Computed values

## Cs4K2SbP [#187]
PET-MAD-S 1.6 (machine-learned potential) results
formation energy: -0.43 eV atom⁻¹

## CsClF6 [#166]
AM05 results
minimum optical phonon frequency ω_min at the Γ point (imaginary modes negative): 52.02 1/cm

## Ga2B2N3Sb [#160]
r2SCAN+rVV10 results
volume per atom: 11.6 A^3/atom

## V7Li [I4/mmm]
PET-OMAD-S (machine-learned potential) results
formation energy: 0.20 eV atom⁻¹

## HfTi5Sn2O [#8]
SOGGA results
electronic density of states near the Fermi level (within about 0.2 eV): 0.941 states/eV per atom

## K2CuC2O6 [Fdd2], at 9 GPa
CHGNet 0.3.0 (machine-learned potential) results
volume per atom: 11.7 A^3/atom
experiment: K2CuC2O6 (Fdd2) at ambient pressure: volume 14.11 Å³/atom (diffraction)

## CsKCa2As2 [#99]
HSE06+BSE results
median of the optical transition energies: 3.565 eV

## Ni3Co4Al [#123], cell parameters taken from Ti3Co4Al
LDA results
net spin moment: 0.95 μ_B/atom

## Mg2CuInSe4 [#1], P1 chemical order, 54% hetero-pairs
LDA results
remark: doubtful: it includes the strain energy of another functional's geometry
energy difference ΔE with respect to the Cm arrangement having 46% dissimilar-atom pairs: 16.80 meV/atom

## AuRh7 [Fm-3m]
HSE12 results
Poisson's ratio (Hill): 0.306
polycrystalline longitudinal elastic wave velocity vl: 5.607 km s⁻¹
polycrystalline shear wave velocity: 2.965 km s⁻¹
ΘD (elastic): 410.2 K

## Hf2ZrGe2 [#127]
optB88-vdW results
electronic density of states near the Fermi level (within about 0.2 eV): 0.735 states/eV per atom

## MnCoNi2Al4 [P4/mmm]
MACE-MPA-0 (machine-learned potential) results
B0: 150 GPa

## PdSnF6 [#166]
PET-MAD-S 1.6 (machine-learned potential) results
remark: doubtful: the cell is unstable against strain in DFT
C11: 50.99 GPa
C12: 77.85 GPa
C13: 55.58 GPa
C33: 160.4 GPa
C44: 24.07 GPa

## K2NbVS4 [#187]
PBEsol results
remark: doubtful: the gap is so narrow that the bands may be inverted
hole effective mass (harmonic mean over directions): 0.652 m0

## Cd2STe [#122]
PBEsol results
effective mass of electrons: 0.08 m0

## LiVRhTl [#216]
sX-LDA results
computed VBM–CBM gap: 0.66 eV